DFT-PBEsol gives ceria (cerium dioxide) (+2.25% equibiaxial strain in (001)) a volume of 13.5 Å³ per atom. Measurements on unstrained CeO2 (Fm-3m) find a volume of 13.20 Å³/atom (diffraction).
DFT (r2SCAN) gives GaB2P3 in P3m1 a volume of 14.5 Å³ per atom.